Simulation summary

Q: What does PBEsol+SOC give for beta-uranium disilicide ((10-10) in-plane biaxial strain of +2%)?
A: The magnetic moment is 0.36 μB per atom.

Task: estimate the MACE-MPA-0 (machine-learned potential) result for Ni7Sn3 in C2/m.
Answer: bulk modulus 152 GPa

Q: What does r2SCAN give for La3CuZrS7 in P63 (+1.2% biaxial strain in the (10-10) plane)?
A: The volume is 24.4 Å³ per atom.

Q: What does r²SCAN-L give for TiRh in P4/mmm ((001) in-plane biaxial strain of -1%)?
A: The volume is 14.8 Å³ per atom.
Measurements on unstrained TiRh (P4/mmm) find a volume of 14.95 Å³/atom (diffraction).

Q: What does PBEsol give for RuCoPtPd in Pmmm (remark: doubtful)?
A: The magnetocrystalline anisotropy (positive for an easy axis) is -0.162 meV/atom and the magnetocrystalline anisotropy per volume (positive for an easy axis) is -1.931 MJ/m³.

Q: What does PET-OMat-S (machine-learned potential) give for Zr$_3$Ti$_3$Sn$_2$Si in P-62m?
A: The shear modulus (Hill average) is 64.12 GPa, the Young's modulus (Hill average) is 161.5 GPa, the elastic constant C11 is 188.9 GPa, the elastic constant C12 is 72.99 GPa, the elastic constant C13 is 79.57 GPa and the elastic constant C33 is 167.3 GPa.

Task: estimate the PBEsol result for Y$_2$Cu$_4$Bi$_5$ in I4/mmm.
Answer: volume 22.6 Å³ per atom

Task: estimate the LDA result for ZrSeTe in P2$_1$/m (external pressure of 8 GPa).
Answer: density of states within about 0.2 eV of the Fermi level 0.288 states/eV per atom

Task: estimate the r2SCAN result for L12 VPd$_3$ ([001] axis strained uniaxially by +1.5%).
Answer: volume 14.6 Å³ per atom
As measured, unstrained VPd3 (I4/mmm) has a volume of 14.34 Å³/atom (diffraction).

Task: estimate the LDA result for Zr$_5$Ge in P-62m.
Answer: density of states within about 0.2 eV of the Fermi level 1.000 states/eV per atom

Q: What does PET-OMAD-S (machine-learned potential) give for Ag$_3$TlHfS$_4$ in P-43m (remark: without LO-TO splitting)?
A: The highest zone-center phonon is 390 cm⁻¹.

Task: estimate the r2SCAN result for Ta$_6$NbWC$_4$N$_4$ in Fmm2 (+2% axial strain along [010] at fixed cross-section).
Answer: density of states within about 0.4 eV of the Fermi level 0.432 states/eV per atom, energy relative to the unstrained cell 8.003 meV/atom and uniaxial stress, positive in tension 11.38 GPa

Task: estimate the PBEsol+DMFT result for ordered Hf$_{0.5}$Zr$_{0.5}$IrCoCd in P-4m2.
Answer: largest lasting moment of a d shell in the paramagnet 0.268 μB, largest instantaneous moment of a d shell 1.454 μB and mass enhancement of the quasiparticles 1.467

Task: estimate the PBEsol result for delafossite SmCuO$_2$.
Answer: lattice constant a 3.638 Å, lattice constant c 16.81 Å, density 6.355 g/cm³ and mean distance to the nearest neighbour 1.925 Å
In the lab, it shows a = 3.663, c = 17.078 Å (delafossite).

Task: estimate the PBEsol result for SrV$_2$O$_5$ in Pmmn.
Answer: shear modulus (Hill average) 43.86 GPa, Young's modulus (Hill average) 108.3 GPa, largest spin moment on one atom 0.680 μB, Poisson's ratio (Hill average) 0.234, longitudinal speed of sound in a polycrystal 5.423 km/s and transverse speed of sound in a polycrystal 3.194 km/s

Task: estimate the PET-OMAD-S (machine-learned potential) result for Zn2InBi2 in I4/mmm.
Answer: elastic constant C11 41.02 GPa, elastic constant C12 43.12 GPa, elastic constant C13 30.62 GPa, elastic constant C33 49.80 GPa and elastic constant C44 13.55 GPa

Q: What does r2SCAN give for Ag4Ir5 in I4/mmm (on the lattice of Ag4Cu5)?
A: The mean distance to the nearest neighbour is 2.621 Å and the mean distance from the Ir site to its first shell of neighbours is 2.804 Å.

Task: estimate the TASK result for Ca$_3$SeO$_6$ in R-3.
Answer: hole mass (harmonic mean over directions) 2.343 m_e

Task: estimate the HSE06 result for CaSbAsO$_6$ in P312.
Answer: electron effective mass 0.42 electron masses

Task: estimate the PET-OMat-S (machine-learned potential) result for Rh$_3$Te$_2$ in R32.
Answer: lowest optical phonon at the zone centre (negative if imaginary) 106.8 cm⁻¹

Task: estimate the r2SCAN result for BaPbGa$_4$O$_8$ in Pm.
Answer: electron effective mass 0.49 electron masses

Q: What does HSE06 give for Sr$_3$In$_3$Ge$_2$TaO$_{14}$ in P321?
A: The computed band gap is 4.52 eV.

Q: What does HSE06 give for Ta$_8$Ge in I4/mmm?
A: The volume is 17.7 Å³ per atom.

Q: What does B3LYP give for CuZnGaSe3 in Cc?
A: The computed band gap is 1.66 eV.